Simulation summary

Task: estimate the MACE-MPA-0 (machine-learned potential) result for γ-HMnO2 in P21/c (at 8 GPa).
Answer: cell volume per atom 8 Å^3/atom
When HMnO2 (P21/c) at ambient pressure is measured, the volume is 8.45 Å³/atom (diffraction).